formula  symmetry  case  functional  remark  result  expt.
In2Au4SbBi  F222  -  rMS-RPBEl  doubtful: it includes the strain energy of another functional's geometry  ΔE relative to the Fmmm configuration 3.330 meV atom⁻¹  -
MoN  Pnma  -1.6% uniaxial strain along [001]  r²SCAN  -  atomic volume 10.0 Å³ per atom  unstrained MoN (P63mc): volume 10.01 Å³/atom (diffraction)
SiO2  I41/amd  -  r²SCAN  -  energy relative to the Pa-3 phase -325.2 meV atom⁻¹  -
Ni2RhAl5  P2  -  SevenNet-l3i5 (machine-learned potential)  -  formation energy per atom -0.55 eV atom⁻¹  -
In3GaAl2As6  Cm  -  PBEsol  without LO-TO splitting  highest phonon wavenumber at q = 0 (without LO–TO splitting) 351 1/cm  -
Fe2CoNi  P4/mmm  -1.5% (110) biaxial strain  MACE-MPA-0 (machine-learned potential)  -  strain energy 6.097 meV atom⁻¹; average in-plane normal stress (+ tensile, − compressive) -5.738 GPa  -
C3H20N4Se10  Fmm2  -  r2SCAN+D3(BJ)  -  theoretical direct band gap 1.401 eV  -
TaNbCo6  Pmm2  -  MACE-MPA-0 (machine-learned potential)  without LO-TO splitting  highest phonon wavenumber at q = 0 (without LO–TO splitting) 243 1/cm  -
Cs4Cu2PSb  Amm2  -  PET-OMat-S (machine-learned potential)  -  G_VRH 5.35 GPa; Hill-averaged Young's modulus 14.33 GPa; Poisson's ratio νH in the Hill approximation 0.338; longitudinal sound velocity vl (polycrystalline) 2.211 km s⁻¹; transverse wave speed cT in a polycrystalline solid 1.093 km s⁻¹; elastic Debye temperature θD 109.0 K  -
TiMoCo5Pt  Pmm2  -  r²SCAN  -  elastic Debye temperature θD 535.5 K  -
MgGa2GeO6  R-3  -  PBEsol  -  theoretical direct band gap 3.547 eV  -
Ga3AlBP5  R3m  -  GFN1-xTB (tight binding)  -  G_VRH 38.65 GPa; Hill-averaged Young's modulus 99.89 GPa; C11 129.6 GPa; C12 61.61 GPa; C13 43.85 GPa; C33 164.3 GPa  -
PbPr2Sc2O7  I4/mmm  -  PET-OMat-S (machine-learned potential)  -  atomic volume 14.4 Å³ per atom  -
carbon dioxide (CO2)  P42/mnm  external pressure of 2 GPa  B3LYP  -  theoretical band-gap energy 8.75 eV  -
Pb2ZrO6  P-3m1  -  PBEsol  -  G_VRH 60.79 GPa; Hill-averaged Young's modulus 161.4 GPa; C11 286.1 GPa; C12 118.7 GPa; C13 141.9 GPa  -
TiMn2B4  Immm  -  r²SCAN  -  atomic volume 8.5 Å³ per atom  -